Compound	Symmetry	System	Method	Volume [Å³ per atom]	experiment
Ca₃SiO	Imma	(001)-plane biaxial strain: +1%	r2SCAN+D3(BJ)	20.7	unstrained Ca3SiO (Pnma): volume = 20.98 Å³/atom (diffraction)
GaAlO3	R3m	at 0.5 GPa	PBEsol+D3	10.3	-
TaGe	I4₁md	-	DFT-PBEsol	17.5	-
AgTlSnClF₅	P1	-	optB88-vdW	19.9	-
YAuAl₂	Cmcm	-	SevenNet-l3i5 (machine-learned potential)	19.7	-
MgCd₃STe₃	Pm	-	DFT-PBEsol	31.3	-
CsAlC₂S₃O₃	P1	-	PBEsol+D3(BJ)	17.3	-
LaAuS₂	P2₁/m	-	DFT-PBEsol	30.3	-
ZrAg₂In₄	P4/mmm	-	PET-MAD-S 1.6 (machine-learned potential)	22.0	-
Zr2In	P63/mmc	-	vdW-DF-cx	21.7	-
BaAlSiN₃	P2₁	-	MS-B86bl	12.9	-
Y2ScInN4	Cmmm	at 7.5 GPa	PET-MAD-S 1.6 (machine-learned potential)	12.9	-
WMoSn	I4/mmm	at 1.5 GPa	OFR2	18.3	-
Cu₂Al₂S₃Te	C2	-	DFT (LDA)	19.6	-
NaLi₃Be₂S₄	Cm	-	PET-OMAD-S (machine-learned potential)	15.5	-
titanium monosilicide (TiSi)	Cmcm	-	DFT (LDA)	14.1	-
CaAlGa₃O₇	P1	-1% axial strain in the [010] direction	CHGNet 0.3.0 (machine-learned potential)	13.7	-
Ba₃Al₂	P-3m1	-	AM05	39.9	-
Rb3K3TeS2Se3	R3	-	hybrid DFT (HSE06)	37.7	-
HfZrS4	P2/m	-3% uniaxial strain along [010]	r2SCAN+rVV10	22.4	-
Cd₄ZnSe₂Te₃	R3m	-	Stillinger-Weber (force field)	30.3	-
CN	Pnnm	(010)-plane biaxial strain: -4.5%	PET-OMat-S (machine-learned potential)	5.9	-
BaAuZn₂Sn	I4mm	-	hybrid DFT (HSE06)	24.5	-
SrCaW₂O₈	I-4	-	DFT-PBEsol	13.6	-